DFT results

At the SevenNet-0 (machine-learned potential) level, TlMgO$_{6}$Br [P312, trigonal] shows a C$_{44}$ of 17.73 GPa, a VRH Poisson's ratio of 0.372, a polycrystalline longitudinal sound velocity of 4.936 km/s, a transverse sound velocity v$_{t}$ of the polycrystalline aggregate of 2.226 km/s and a θ$_{D}$ from elastic constants of 322.9 K.
According to r2SCAN+D3(BJ), C$_{8}$H$_{10}$N$_{2}$ [P2$_{1}$/c, monoclinic] has a shortest C nearest-neighbour distance of 1.091 Å and a maximum first-shell C–neighbour separation r$_{max}$ of 1.155 Å.
At the HSE06+D3 level, C8H6Se2 [P21/c] (on the lattice of C8H6S2) shows a CBM effective mass of 1.92 m₀.
According to r2SCAN+rVV10, 2H-WTe2 [P63/mmc] (-0.75% uniaxial strain along [11-20]) has a median of the energy distribution of optical transitions of 3.654 eV, a strain energy of 0.630 meV per atom and a uniaxial tensile stress (negative in compression) of -1.014 GPa.
At the r2SCAN+D3(BJ)-ATM+SOC level, CIN [R3m, rhombohedral] (at 4 GPa) (remark: doubtful) shows a hole conductivity effective mass (directional harmonic mean) of 1.023 m₀.
At the rVV10 level, HfNbMoS6 [R3] (remark: not the ground state) shows a C$_{44}$ of 14.77 GPa and a maximum site-projected spin moment of 0.896 μ_B.
According to GGA-PBEsol, Ag$_{2}$SiSe$_{3}$ [Cc, monoclinic] has a calculated smallest valence-to-conduction band gap at the same k-point of 1.244 eV.
At the r²SCAN level, the Mg-Ga-Pb compound Mg$_{4}$GaPb [Fd$\bar{3}$m, cubic] shows a calculated bandgap energy of 0.00 eV.
According to GGA-PBEsol, CdAlBSnO$_{6}$ [R3, rhombohedral] has a crystal density of 5.348 g/cm3, an average nearest-neighbor distance of 1.681 Å, a lattice parameter along the a axis of 5.066 Å, a c-axis lattice parameter of 15.29 Å and an average distance from the Cd site to its 6 nearest neighbors of 2.337 Å.
At the PBEsol+DMFT level, AlB2-type CrB$_{2}$ (biaxially strained by +1.5% in the (0001) plane) shows a largest long-lived d-shell local moment in the paramagnetic state of 0.710 μ_B, a maximum short-time (τ = 0) d-shell moment of 2.000 μ_B and a quasiparticle mass enhancement of 1.724.
According to r2SCAN+rVV10, CuCl$_{2}$ (copper chloride) [P2$_{1}$/c, monoclinic] has a total magnetic moment per atom of 0.33 μB/atom.
According to DD-RSH-CAM, Tl2VSCl5 [I4mm] has a calculated bandgap energy of 2.97 eV.
At the PET-OMat-S (machine-learned potential) level, the Ba-Sr-Rh-Sn compound BaSrRhSn [R3m, rhombohedral] shows a cell volume per atom of 40.5 Å³ per atom.
At the LDA level, CoPt$_{2}$PdGe$_{4}$ (cobalt platinum palladium germanide) [Pm, monoclinic] shows an electronic DOS in a window of about ±0.2 eV centered on the Fermi energy of 0.342 states/eV per atom.
At the r²SCAN level, Zn$_{5}$Hg$_{3}$S$_{5}$Se$_{3}$ [P3m1, trigonal] (biaxially strained by -1% in the (0001) plane) shows a strain energy of 1.636 meV per atom and a mean biaxial stress (tension positive) of -1.101 GPa.
According to HSE, an ultrathin sheet of VCl$_{3}$ (vanadium chloride) (remark: doubtful: the cells may be in different spin or electronic states, so their differences needn't come from the stated change) has a maximum site-projected spin moment of 1.888 μ_B.
According to LDA, NbMo2CrN2 [P4mm] has an electronic DOS in a window of about ±0.2 eV centered on the Fermi energy of 0.526 states/eV per atom, a spin polarisation near the Fermi level of 23.52 %, a maximum site-projected spin moment of 1.690 μ_B, a spin-orbit-induced magnetic anisotropy energy (positive for an easy axis) of 0.055 meV per atom, a magnetocrystalline anisotropy energy density (positive for an easy axis) of 0.765 MJ/m³ and an orbital moment m$_{orb}$ of the most strongly magnetic element of -0.055 μ_B.
According to SevenNet-0 (machine-learned potential), ordered Fe$_{3}$Ga$_{0.5}$Al$_{0.5}$ [P4/mmm, tetragonal] has an incompressibility of 187 GPa.
According to HSE, SrFeCr$_{2}$O$_{8}$ (strontium iron chromium oxide) [P$\bar{3}$m1, trigonal] (uniaxially strained by +1% along [11$\bar{2}$0]) has a calculated bandgap energy of 0.00 eV.
At the DD-RSH-CAM level, NaClF$_{6}$ [R$\bar{3}$m, rhombohedral] shows a calculated bandgap energy of 7.10 eV.
In experiments on Cr2CuS4 (Fd-3m), the saturation moment per atom is 0.6571 μB (polycrystal, 4.2 K, pendulum magnetometer). At the HSEsol level, thiospinel Cr$_{2}$CuS$_{4}$ (starting from the I41/amd structure) shows a total magnetic moment per atom of 0.73 μB/atom.
At the LAK level, PbSi2Ge3 [F222] (remark: doubtful: it includes the strain energy of another functional's geometry) shows a relative energy E$_{rel}$ (reference: C2221 ordering) of 18.68 meV per atom.
At the r²SCAN level, Pb$_{3}$SeTe$_{2}$ [P$\bar{3}$m1, trigonal] shows a crystal density of 8.015 g/cm3, an average nearest-neighbor distance of 3.196 Å, a lattice parameter along the a axis of 4.538 Å, a c-axis lattice parameter of 22.21 Å and an average distance from the Pb site to its 6 nearest neighbors of 3.209 Å.
At the PET-OMat-S+D3(BJ) (machine-learned potential) level, Sn$_{2}$HfS$_{2}$Se$_{4}$ [Cm, monoclinic] (remark: without LO-TO splitting) shows a highest phonon wavenumber at q = 0 (without LO–TO splitting) of 296 cm⁻¹.